DFT results

- Cu2MnHfS4 [I-42m]: DFT (PBEsol) (remark: not the ground state) density ρ 5.232 g/cm^3, mean NN distance 2.305 Å, a 5.405 Å, lattice constant c 10.62 Å, mean Hf-site bond distance (CN = 4) 2.399 Å
- GeS2 (germanium disulphide), ultrathin sheet: LAK ionization potential 6.16 eV
- Mg3SeTe2 [P63mc]: DFT (PBE) lowest optical-branch frequency at the BZ center (negative for an imaginary mode) 23.87 cm-1, ε∞ (isotropic average) 5.278
- BiSb (bismuth antimonide) [R3m], +4.5% uniaxial strain along [0001], other dimensions held: MACE-MPA-0 (machine-learned potential) (remark: doubtful: it relaxed to a cell whose proportions differ from the given one's by over 8%) lowest optical-branch frequency at the BZ center (negative for an imaginary mode) 107.0 cm-1
- ordered In0.25Ga0.25Al0.5N [P3m1], -0.5% uniaxial strain along [1-100]: PET-OMAD-S (machine-learned potential) V/N 11.9 Å^3/atom
- TiWAl6 [P4/mmm], -0.8% biaxial strain in the (001) plane: PET-OMAD-S (machine-learned potential) lowest optical-branch frequency at the BZ center (negative for an imaginary mode) 125.9 cm-1
- rock-salt carborundum: WC density of states within about 0.2 eV of the Fermi energy 0.136 states/eV per atom
- pyrite-type platinum diarsenide: DFT (PBEsol) theoretical direct gap Eg,dir 0.995 eV
- InGa5N6 [P3m1], -1.5% biaxial strain in the (0001) plane: DFT (PBEsol) V/N 11.7 Å^3/atom
- MoFeIr2B2 [Pmn21]: RPBE theoretical band gap Eg 0.00 eV
- Li2CO3 (dilithium carbonate) [C2/c]: HSE06 hybrid DFT theoretical band gap Eg 6.94 eV [experimental value: optical gap 7.5 eV (roughly, between 7.1 and 7.6 eV by the onset's assumed shape, at 295 K, by reflection electron energy loss spectroscopy)]
- CoNiGeSi [Pmm2]: DFT (PBE) density of states within about 0.2 eV of the Fermi energy 0.524 states/eV per atom, mean Fermi speed 3.259 10⁵ m/s
- GeScInTe4 [I-4m2]: DFT (PBEsol) E_f -0.45 eV per atom
- cubic Heusler Ni2MnGa: CHGNet 0.3.0 (machine-learned potential) V/N 12.1 Å^3/atom
- Au2AgIn [Pmm2]: PET-OMat-S (machine-learned potential) V/N 19.1 Å^3/atom
- In3GaO6 [R3], +0.75% biaxial strain in the (0001) plane: PET-OMat-S (machine-learned potential) V/N 12.5 Å^3/atom